Computed values

According to optB88-vdW, Rb2SnAs2 in Ibam has a volume of 37.4 Å³/atom. When it is measured, the volume is 36.15 Å³/atom (diffraction). According to mBEEF, ordered Mg₀.₅Zn₀.₅Se in P4̄m2 (under biaxial strain of +0.75% in the (001) plane) has a volume of 24.9 Å³/atom. At the DFT-PBEsol level, ordered In₀.₂Ga₀.₈P₀.₄Sb₀.₆ in R3m (at a pressure of 2 GPa) shows a volume of 25.3 Å³/atom. According to DFT-PBEsol, gamma-TiCu (under biaxial strain of +3% in the (110) plane) has a volume of 14.3 Å³/atom. When unstrained TiCu (P4/nmm) is measured, the volume is 14.22 Å³/atom (diffraction). At the DFT-PBEsol level, ordered PTeSe₀.₅S₀.₅ in P1̄ shows a volume of 24.8 Å³/atom. At the DFT-r2SCAN level, Al2S3 in R-3 shows a volume of 17.6 Å³/atom. According to SevenNet-l3i5 (machine-learned potential), Be4ZnSe5 in I-4m2 has a volume of 18.6 Å³/atom. According to DFT-PBEsol, W₂AlC in P6₃/mmc (under biaxial strain of -2.25% in the (101̄0) plane) has a volume of 12.7 Å³/atom. According to DFT-PBEsol, Sc₂ZrO in P6₃/mmc has a volume of 16.8 Å³/atom. At the DFT-PBEsol level, Nb2N2SO in P-1 shows a volume of 12.0 Å³/atom. According to optB88-vdW, hexagonal zinc telluride in P6₃mc has a volume of 30.1 Å³/atom. In the lab, it shows a volume of 27.59 Å³/atom (diffraction). At the DFT-r2SCAN level, TiSi3O8 in C2/m shows a volume of 8.4 Å³/atom. According to rVV10, black phosphorus (P) (uniaxial [100] strain of -2.25%) has a volume of 20.3 Å³/atom. As measured, unstrained P (Cmce) has a volume of 19.03 Å³/atom (293 K, diffraction). At the DFT (LDA) level, RuIrGa2 in Fm-3m shows a volume of 13.2 Å³/atom. According to SCAN+rVV10, monoclinic arsenic telluride has a volume of 28.6 Å³/atom. When it is measured, the volume is 28.25 Å³/atom (diffraction). According to DFT-r2SCAN, Ca₂SiTe₄ in I4̄2m has a volume of 42.2 Å³/atom. At the GFN1-xTB (tight binding) level, ordered Ga₀.₂₅Al₀.₇₅As in P4̄3m (under biaxial strain of -3% in the (001) plane) shows a volume of 21.6 Å³/atom. According to DFT-HSE06, Be₃HgS₄ in Cmmm has a volume of 14.6 Å³/atom. At the DFT (LDA) level, Ba₂CuO₂F₂ in I4/mmm shows a volume of 15.2 Å³/atom. At the DFT-r2SCAN level, BaGa₃Cd in I4mm shows a volume of 24.0 Å³/atom. At the DFT-HSE06 level, indium(I) bromide (InBr) in Cmcm shows a volume of 33.8 Å³/atom. As measured, it has a volume of 32.67 Å³/atom (diffraction). At the DFT-PBEsol level, CoCu₂Sn₂ in P3m1 (at a pressure of 16 GPa) shows a volume of 14.4 Å³/atom. According to DFT-PBEsol, L12 TiRh₃ has a volume of 13.7 Å³/atom. In experiments on it, the volume is 13.96 Å³/atom (diffraction). According to MACE-MPA-0 (machine-learned potential), LaInOSe₂ in P4/nmm has a volume of 23.2 Å³/atom.